SnGe2SiO8 (C2) by rigid-ion Morse (force field) (remark: without LO-TO splitting) → ω_max(Γ) 1061 cm⁻¹
monoclinic ZrO2 (P21/c) by r2SCAN → density ρ 5.768 g/cm^3, average distance from each atom to its closest neighbor 2.089 angstrom, cell length a 5.157 angstrom, unit cell dimension b 5.228 angstrom, lattice parameter c 5.335 angstrom, ∠(a, c) of the conventional cell 99.40 °; vs experiment: density 5.82 g/cm³ (baddeleyite, measured specific gravity, natural mineral), a = 5.145, b = 5.208 Å (monoclinic (baddeleyite), on the paper's own axes)
InGaSe2Te (P3m1) by rev-vdW-DF2 → formation enthalpy -0.34 eV/atom
NbFe2Al (Fm-3m), on the lattice of VFe2Al by WC → maximum atom-resolved spin moment 0.000 μ_B
trigonal Te (P3121) by LDA (remark: doubtful) → single-crystal elastic constant C44 55.46 GPa, Hill-averaged Poisson ratio 0.245, speed of sound (longitudinal, polycrystalline) 3.494 km/s, transverse wave speed c_T in a polycrystalline solid 2.030 km/s, elastic-constant Debye temperature T_D 211.7 K; vs experiment: C44 31.4 GPa (trigonal, adiabatic), Poisson's ratio 0.33 (hexagonal), longitudinal speed of sound 2.61 km/s (hexagonal, 293 K), transverse speed of sound 1.41 km/s (polycrystal, 98% dense, ultrasonic pulse-echo), Debye temperature 153 K (low temperature limit)
HfSe2 (P21/c) by HSE06 → calculated energy gap 1.20 eV; vs experiment: HfSe2 (P-3m1): band gap 1.13 eV
CdI2 (R3m) by PBE+D3(BJ) → formation enthalpy -0.86 eV/atom; vs experiment: CdI2 (phase not stated): formation enthalpy -48 kcal/mol (298 K)
Sc3InAlN5 (R3m) by PBEsol → hole effective mass (harmonic mean over directions) 0.592 m_0
Ge2InSb3Te4Se4 (Cm) by PBEsol → electronic DOS in a window of about ±0.4 eV centered on the Fermi energy 0.276 states/eV per atom
GaP (P63mc), in the InP lattice by GFN1-xTB (tight binding) (remark: without LO-TO splitting) → ω_max(Γ) 242 cm⁻¹; vs experiment: unstrained GaP (zinc blende, F-43m): highest zone-centre phonon 367 cm⁻¹ (Raman spectroscopy)
Pb5Se4Te (C2/m), at 0.5 GPa by PBEsol → calculated energy gap 0.25 eV
NbSe2, sheet, under an in-plane biaxial strain of +3.6% by GFN1-xTB (tight binding) → softest optical mode frequency at q = 0 (negative if unstable) 102.1 cm⁻¹